[GGA-PBEsol] Y2ZrScSn4 in Cm: theoretical E_gap = 0.00 eV
[TASK] Cs2SnCl2I2 in I4/mmm, ε_biax = -0.8% in the (100) plane: theoretical E_gap = 2.45 eV; vs observed: unstrained Cs2SnCl2I2 (I4/mmm): optical gap = 2.62 eV
[HSE06+D3] Zr3SeS5 in R3: lowest zone-center optical phonon frequency (negative if imaginary) = 65.62 1/cm
[PET-OMat-S+D3(BJ) (machine-learned potential)] CaIrO3-type MgSiO3, +1% uniaxial strain parallel to [010]: average lattice thermal conductivity at 300 K = 16.97 W m-1 K-1, average lattice thermal conductivity of the isotopically pure crystal at 300 K = 17.25 W m-1 K-1; vs observed: unstrained MgSiO3 (enstatite, Pbca): thermal conductivity = 4.47 W/(m K) (293 K)
[HSE06] Cd2MgZn3Te6 in P1 (remark: doubtful: it includes the strain energy of another functional's geometry): formation energy referenced to the Imm2 phases of CdZn2Te3 and CdMg2Te3 = 4.196 meV/atom
[MACE-MPA-0 (machine-learned potential)] MgNiO2 in I4_1/amd, ε_biax = +2% in the (001) plane (remark: not the ground state): lowest zone-center optical phonon frequency (negative if imaginary) = 171.4 1/cm
[SOGGA11] Zr4Te3Se in I4mm (remark: doubtful: it relaxed to a cell whose proportions differ from the given one's by over 8%): electronic DOS in a window of about ±0.4 eV centered on the Fermi energy = 0.599 states/eV per atom
[r²SCAN] KYSe2 in R3m: mean atomic volume = 29.3 A^3/atom
[r²SCAN] PbMg4S3Se2 in C2/m: E_form = -1.36 eV per atom
[GGA-PBEsol] Zn8SeTe7 in P3m1, -3% biaxial strain in the (10-10) plane: lowest zone-center optical phonon frequency (negative if imaginary) = 18.97 1/cm
[GGA-PBEsol] FeSi-type RuGe, ε_biax = +1.5% in the (111) plane: E_strained − E_unstrained = 7.626 meV/atom, average of the two in-plane principal stresses (tension taken as positive) = 5.651 GPa
[MS1] MnIn in P6/mmm, +1% uniaxial strain along [11-20]: electronic DOS in a window of about ±0.2 eV centered on the Fermi energy = 0.549 states/eV per atom, spin polarisation in the vicinity of the Fermi level = -49.02 %, largest local spin magnetic moment μ_spin = 3.757 Bohr magnetons
[vdW-DF-cx] Li2Zn2AsP in Cm (remark: doubtful: it includes the strain energy of another functional's geometry): E_form = -0.50 eV per atom
[r2SCAN+SOC] YPdZnGe2 in I-4m2: E_form = -0.70 eV per atom
[SCAN] PbTe3 in P4/mmm, at the lattice parameters of SnTe3 (remark: doubtful): electronic DOS in a window of about ±0.2 eV centered on the Fermi energy = 0.413 states/eV per atom, mean magnitude of the group velocity on the Fermi surface = 10.83 10⁵ m/s
[r²SCAN] HfZrSi2O8 in I-4, ε_biax = +2.4% in the (001) plane (remark: without LO-TO splitting): highest-frequency Γ mode without LO–TO splitting = 848 1/cm; vs observed: unstrained HfZrSi2O8 (alloy, I41/amd): highest zone-centre phonon = 1014 cm⁻¹ (Raman spectroscopy)
[r²SCAN] L12 MnPt3, ε_biax = +2% in the (111) plane: mean atomic volume = 15.3 A^3/atom; vs observed: unstrained MnPt3 (Pm-3m): volume = 14.80 Å³/atom (diffraction)
[optB86b-vdW] ScZrPd6 in P4/mmm (remark: doubtful: it includes the strain energy of another functional's geometry): E_form = -0.88 eV per atom
[HSE06+D3(BJ)] LiSeO3F in C2/m, on the lattice of LiSO3F: lowest zone-center optical phonon frequency (negative if imaginary) = 14.15 1/cm
[rVV10] ZnAl2S4 in R-3m: mean atomic volume = 20.6 A^3/atom; vs observed: ZnAl2S4 (Fd-3m): volume = 17.88 Å³/atom (diffraction)
[GGA-PBEsol] YHfRuAg in P4mm: lowest zone-center optical phonon frequency (negative if imaginary) = 86.48 1/cm, phonon-limited basal-plane resistivity at 300 K = 23.44 μΩ-cm, phonon resistivity ρph parallel to c at T = 300 K = 23.17 μΩ-cm, electron-phonon coupling strength λ = 0.408, electronic mean free path ℓ at 300 K = 5.532 nm
[LDA+U] Ba4PtPd in C2/m: electronic DOS in a window of about ±0.2 eV centered on the Fermi energy = 0.460 states/eV per atom
[PET-OMAD-S (machine-learned potential)] SrMg2BiSb in Cmcm: E_form = -0.62 eV per atom
[HSE06] epsilon-In2S3, +1.5% shear, axes [0001] and [1-100] (remark: without LO-TO splitting): highest-frequency Γ mode without LO–TO splitting = 346 1/cm; vs observed: unstrained In2S3 (beta, I41/amd): highest zone-centre phonon = 368 cm⁻¹ (300 K, Raman)
[LDA] YInO3 in P6_3/mmc, at the lattice parameters of LaInO3: theoretical E_gap = 1.69 eV; vs observed: unstrained YInO3 (P63cm): band gap = 3.8 eV (powder, diffuse reflectance edge)
[evGW0@r2SCAN] LiIrS2 in P-3m1: theoretical E_gap = 1.99 eV
[r²SCAN] TiV2Mo in Fm-3m (remark: without LO-TO splitting): highest-frequency Γ mode without LO–TO splitting = 260 1/cm
[HSE06] Mn2C in I4/mcm (remark: doubtful: it relaxed to a cell whose proportions differ from the given one's by over 8%; without LO-TO splitting): highest-frequency Γ mode without LO–TO splitting = 502 1/cm
[BEEF-vdW] Mo2IrSi3 in P4/mmm: mean atomic volume = 13.8 A^3/atom
[MACE-MPA-0 (machine-learned potential)] YP5 in P21/m, -1.6% uniaxial strain along [010]: mean atomic volume = 20.7 A^3/atom
[EAM (force field)] Zr3Pt in Pm-3n: speed of sound (longitudinal, polycrystalline) = 3.895 km s⁻¹, aggregate shear-wave velocity VS = 1.397 km s⁻¹, Debye temperature from elastic constants = 169.8 K
[HISS] CdHgS2 in P3m1: theoretical E_gap = 1.55 eV